PBEsol+D3 run on bismuth indate (Pnma) finished: volume per atom = 13.8 Å3/atom; vs observed: volume 13.99 Å³/atom (diffraction)
PET-OMat-S (machine-learned potential) run on ScNbRu (Pmmm) finished: bulk modulus K = 145 GPa
BEEF-vdW run on Ba2LuBiO6 (C2/m) finished: transverse elastic wave velocity in the polycrystal = 2.458 km/s, ΘD (elastic) = 324.0 K
HSE06+D3(BJ) run on HfVSn₂S₈ (P3m1), spin-unpolarized finished: volume per atom = 20.2 Å3/atom
HSE06 run on Sn₇Ge₄Si (P3m1) finished: electronic density of states near the Fermi level (within about 0.4 eV) = 0.061 states/eV per atom
PET-MAD-S 1.6 (machine-learned potential) run on MgSn₂HgTe₄ (P2/m) (remark: without LO-TO splitting) finished: top zone-centre optical mode = 178 cm-1
PBEsol run on Co₅Ru₄ (I4/mmm), with the lattice vectors of Co₅Pt₄ finished: electronic density of states near the Fermi level (within about 0.2 eV) = 1.658 states/eV per atom, spin polarization near the Fermi level = -10.20 %, maximum spin magnetic moment on a single atom = 1.187 μB
WC run on In₄B₂As₅Sb (P3m1) finished: calculated energy gap = 0.00 eV
RPA@r2SCAN run on AgSbO2 (R-3m) finished: ΔHf = -0.20 eV atom⁻¹
r2SCAN run on MgPt₈ (I4/mmm) finished: a = 8.352 Å, cell length c = 3.934 Å, mass density = 19.18 g cm⁻³, avg. NN distance rNN = 2.751 Å
HSE06 run on Pd₃Co₇ (C2/m) (remark: doubtful: it includes the strain energy of another functional's geometry) finished: ΔHf = -0.17 eV atom⁻¹
r2SCAN+rVV10 run on V5CdC2 (Immm) (remark: doubtful: it includes the strain energy of another functional's geometry) finished: ΔHf = -0.30 eV atom⁻¹
PET-OMat-S (machine-learned potential) run on Ti₆CoPt (I4/mmm) finished: Voigt–Reuss–Hill shear modulus = 47.20 GPa, E_Hill = 126.5 GPa, C11 = 192.5 GPa, C12 = 99.78 GPa, C13 = 113.0 GPa, C33 = 156.4 GPa
HSE06 run on luzonite Cu₃AsS₄, under biaxial strain of +2.4% in the (100) plane (remark: doubtful) finished: calculated energy gap = 0.66 eV; vs observed: unstrained Cu3AsS4 (I-42m): band gap 1.2 eV
PET-MAD-S 1.6 (machine-learned potential) run on Ti₅Ga₃ (Cmmm) finished: bulk modulus K = 106 GPa
r2SCAN run on BaVAsO₆ (P312) finished: volume per atom = 13.8 Å3/atom